Simulation summary

YSiGe [P6/mmm] (4 + 4 superlattice) was studied in hybrid DFT (HSE06), where its E$_{form}$ equals -0.50 eV/atom.

rock-salt NbC was studied in DFT (r2SCAN), where its DOS within ~0.4 eV of E$_{F}$ equals 0.352 states/eV per atom.

Within DFT (LDA), HfGa$_{2}$ [P6/mmm] is found to have a DOS within ~0.4 eV of E$_{F}$ of 0.215 states/eV per atom.

Within PET-OMat-S (machine-learned potential), Mn$_{3}$Fe$_{3}$Ge$_{2}$ [Pmmn] (2 + 2 superlattice) is found to have an E$_{form}$ of -0.11 eV/atom.

Within HSE06+D3(BJ), 2H-NbS2 [P63/mmc] is found to have a DOS within ~0.4 eV of E$_{F}$ of 0.593 states/eV per atom.

Within DFT (r2SCAN), Zn$_{4}$S$_{2}$TeSe [I$\bar{4}$] (1 + 1 superlattice) is found to have a directionally averaged hole effective mass (harmonic mean) of 0.388 m_0.

Zr$_{2}$FeZn [P4/mmm] was studied in DFT (r2SCAN), where its DOS within ~0.4 eV of E$_{F}$ equals 0.705 states/eV per atom, its degree of spin polarisation around E$_{F}$ equals -2.78 % and its largest atomic spin magnetic moment equals 1.831 μB.

WZ InAs was studied in r2SCAN0, where its calculated bandgap equals 1.40 eV. In experiments on InAs (wurtzite, P63mc), the band gap is 0.44 eV (nanostructure, 300 K, polarized photocurrent spectroscopy).

Zr$_{2}$WSi$_{2}$ [P4/mbm] was studied in TPSS, where its DOS within ~0.4 eV of E$_{F}$ equals 0.375 states/eV per atom.

Al$_{2}$NbVO$_{8}$ [Pmma] (2 + 2 superlattice) was studied in DFT (PBEsol), where its directionally averaged hole effective mass (harmonic mean) equals 1.579 m_0.

LiCaCl3 [R3c] was studied in MACE-MPA-0 (machine-learned potential), where its volume equals 24.3 Å3/atom.

CoPdB$_{2}$ [Pmc2$_{1}$] (1 + 1 superlattice) was studied in hybrid DFT (HSE06), where its E$_{form}$ equals 0.02 eV/atom.

Y$_{3}$ZnN [Pm$\bar{3}$m] was studied in DFT (LDA), where its DOS within ~0.4 eV of E$_{F}$ equals 0.829 states/eV per atom.

A sheet of Sc$_{2}$Se$_{3}$ (two layers, parallel, Se over a deeper Se) was studied in WC, where its calculated direct gap E$_{g}$,dir equals 1.902 eV.

BaSrTi$_{2}$O$_{6}$ [Pmm2] (2 + 2 superlattice) was studied in hybrid DFT (HSE06) (remark: doubtful: differences from other cells or methods may come from unequal k-meshes, smearings or other settings), where its calculated bandgap equals 3.43 eV. Experiment gives Ba0.5Sr0.5TiO3 (alloy, Pm-3m) an optical gap of 3.05 eV (film, spin-coated at 5500 rpm on Si(100), annealed 850 C, reflectance Tauc plot).

Within RPA@PBEsol, Ni$_{2}$Cu [P$\bar{3}$m1] (remark: doubtful: it includes the strain energy of another functional's geometry) is found to have an E$_{form}$ of -0.01 eV/atom.